First-principles data

[optB88-vdW] tetragonal HfNi₂ZnAl₄ (space group I4/mmm), Ti_{Hf}, 1 in every 4 substituted: average DOS within approximately ±0.4 eV of the Fermi level = 0.393 states/eV per atom
[r2SCAN meta-GGA] PdCoO₂ delafossite, Ru_{Co}, 1 in every 7 substituted: average DOS within approximately ±0.4 eV of the Fermi level = 0.265 states/eV per atom, near-EF spin polarization = -26.77 %, cell spin magnetic moment = 0.712 Bohr magnetons, max. atomic spin moment ms = 0.872 Bohr magnetons
[HISS] mitrofanovite Pt3Te4 (space group R-3m): average DOS within approximately ±0.4 eV of the Fermi level = 0.257 states/eV per atom
[rVV10] Ta2Pt3S2Se8 (space group C2/m): average DOS within approximately ±0.4 eV of the Fermi level = 0.339 states/eV per atom, GH = 25.52 GPa, E_Hill = 64.67 GPa, Poisson's ratio (Voigt–Reuss–Hill average) = 0.267
[vdW-DF-cx] cubic Zr₆AuSn (space group Pm3̄), In_{Sn}, 1 in every 4 substituted: average DOS within approximately ±0.4 eV of the Fermi level = 0.894 states/eV per atom
[DFT (PBEsol)] monoclinic wolframite-type CuWO₄ (space group P2/c) (remark: not the ground state): average DOS within approximately ±0.4 eV of the Fermi level = 0.327 states/eV per atom, near-EF spin polarization = -45.25 %, max. atomic spin moment ms = 0.618 Bohr magnetons [measured: CuWO4 (triclinic cuproscheelite, P-1): ordered moment 0.67 μB (for Cu)]
[r2SCAN+rVV10] Nb₂GaC MAX phase (space group P6₃/mmc): average DOS within approximately ±0.4 eV of the Fermi level = 0.376 states/eV per atom
[r2SCAN+rVV10] orthorhombic RhPt₅In₂ (space group Pbam), Co_{Rh}, 1 in every 4 substituted: average DOS within approximately ±0.4 eV of the Fermi level = 0.675 states/eV per atom, near-EF spin polarization = 0.64 %, cell spin magnetic moment = 2.393 Bohr magnetons, max. atomic spin moment ms = 2.178 Bohr magnetons